First-principles data

wurtzite SnC in P63mc, neutral Sn-on-C antisite, 36-atom cell, C-rich; r2SCAN meta-GGA (remark: doubtful: it includes the strain energy of another functional's geometry); defect formation enthalpy ΔH_f 1.33 eV
PtSeTe in P3m1, sheet, 4 layers; r2SCAN+D3(BJ)-ATM; cleavage energy E_cl 0.48 J m-2
TaNbC (tantalum niobium carbide) in C2/m, #12, phosphorus substitutional on carbon, doped at 1 in 8, biaxially strained by +1.5% in the (11-20) plane; DFT (PBE) (remark: doubtful); substitution energy E_sub 1.39 eV
Ba2SrSn3O9 (barium strontium tin oxide) in P-3m1, #164, nitrogen substitutional on oxygen (4-fold site), 1 out of 18; DFT-LDA; substitution energy E_sub 5.25 eV
Ga3Al2As5 (gallium aluminum arsenide) in R3m, #160, (11-20) facet, d_slab = 8.1 Å; DFT (PBE); surface energy per unit area 0.61 J m-2
BiSbSe2Te in R3m, #160, freestanding sheet, 1-layer; optB88-vdW (remark: doubtful); electron affinity (EA) 5.12 eV
CoNi2Si6 in Immm; DFT-LDA; formation energy per atom -0.55 eV per atom
H2MnO2 in C2/m, #12, nickel substitutional on manganese, 1 out of 6; rev-vdW-DF2; total magnetic moment per cell 3.001 μB; maximum local spin moment 4.464 μB
AlGaNP in R3m, #160, selenium substitutional on phosphorus, 1 out of 7; r2SCAN+D3(BJ); substitution energy E_sub -0.15 eV
WN (tungsten nitride) in P6_3mc, #186, (10-10) facet, d_slab = 10.1 Å; DFT (PBEsol) (remark: doubtful: it includes the strain energy of another functional's geometry); surface energy per unit area 1.52 J m-2
InAl3P4 (indium aluminum phosphide) in P3m1, #156, (11-20) facet, d_slab = 9.9 Å; DFT-LDA; VBM depth below vacuum 5.70 eV
2H-AuAlO2 in P63/mmc, neutral O vacancy, 32-atom cell; HSE06@PBE; calculated maximum bandgap in the neighbourhood of the Fermi energy 1.997 eV; calculated HOMO-LUMO gap 1.997 eV
W2TiMoSi8 (tungsten titanium molybdenum silicide) in P-1, #2; DFT (PBEsol); calculated energy gap 0.00 eV
Ga2GeO8Zn3 in Cm, #8; PBE0@PBE; calculated energy gap 3.39 eV
Nb4C5 (niobium carbide) in I4/m, #87; PET-OMat-S (machine-learned potential); formation energy per atom -0.05 eV per atom
C4Si3Ta(11-20) in P3m1, #156, d_slab = 4.7 Å; DFT (PBEsol); work function Φ 4.70 eV
As2BeGe(11-20) in R3m, #160, d_slab = 7.6 Å; DFT (PBEsol); surface energy per unit area 0.84 J m-2
PbSiS3 in R3c; DFT (PBEsol); lattice parameter a 6.600 Å; cell length c 21.27 Å; volumetric mass density 4.117 g/cm³; average nearest-neighbor distance 2.217 Å; average distance between Pb and its 6 nearest neighbours 2.935 Å
GeSb4SnTe8 in Cm, #8; r2SCAN meta-GGA (remark: doubtful: it includes the strain energy of another functional's geometry); formation energy per atom -0.11 eV per atom
intermetallic Fe3Co2Al(110) in P4/mmm, #123, d_slab = 7.9 Å; DFT (PBEsol); average nearest-neighbor distance 2.378 Å; film thickness t from the outermost nuclear positions 6.255 Å; shortest interatomic distance d_min 2.330 Å
AuAgI2 (gold silver iodide) in R3m, #160, (11-20) facet, d_slab = 6.8 Å; PBE0@PBE (remark: doubtful: the cells may differ in a second way, such as a distortion that only some of them made, so their differences needn't come from the stated change); electron affinity (EA) 3.35 eV
InGaN2 (indium gallium nitride) in P-4m2, #115, mercury substitutional on gallium, 1 out of 8; DFT (PBEsol); lattice parameter a 3.377 Å; cell length c 4.781 Å; average distance from the dopant site to its 4 nearest neighbors 2.266 Å; ΔV/V (per-atom volumes) 2.461 %
La3YSe4 (lanthanum yttrium selenide) in Pm-3m, #221; PET-OMAD-S (machine-learned potential); bulk modulus 64 GPa
NiAs-type BiPt(10-10), d_slab = 11.3 Å; DFT (PBEsol); surface energy per unit area 0.73 J m-2
Ti3Nb3Al2C4 (titanium niobium aluminum carbide) in P3m1, #156; DFT (PBEsol); lattice parameter a 3.076 Å; cell length c 18.65 Å
Cd3SeS2 in Cmc21; HSE06@PBE; calculated energy gap 1.81 eV
Al4AsSb3 in Cm, #8; DFT (PBEsol); orientationally averaged effective hole mass (harmonic average) 0.186 mₑ; G_H 30.75 GPa; Hill Young's modulus E_H 78.25 GPa; Voigt-Reuss-Hill Poisson ratio ν_VRH 0.273; empirically predicted hardness H_V 4.643 GPa
LiGaSe2 (lithium gallium selenide) in I-42d, #122; vdW-DF2; calculated energy gap 2.16 eV [observed: band gap = 3.3 eV (powder, diffuse reflectance)]
intermetallic RuNiAl6(11-20) in P-6m2, #187, d_slab = 4.2 Å; DFT-LDA; surface energy per unit area 1.49 J m-2
In2TeSe in Cm, sheet, 1 layer; HSE06@PBE (remark: doubtful); electron affinity (EA) 3.89 eV
C6Si5Sn in P3m1, #156, neutral carbon monovacancy (site 3 of 6), periodic cell with 48 atoms; DFT (PBE) (remark: doubtful: the moment doesn't fit the electron count, so bands are partly filled on this k-mesh); total magnetic moment per cell 1.125 μB; maximum local spin moment 0.188 μB
TaGa3 in I4/mmm; PET-MAD-S 1.6 (machine-learned potential); formation energy per atom -0.21 eV per atom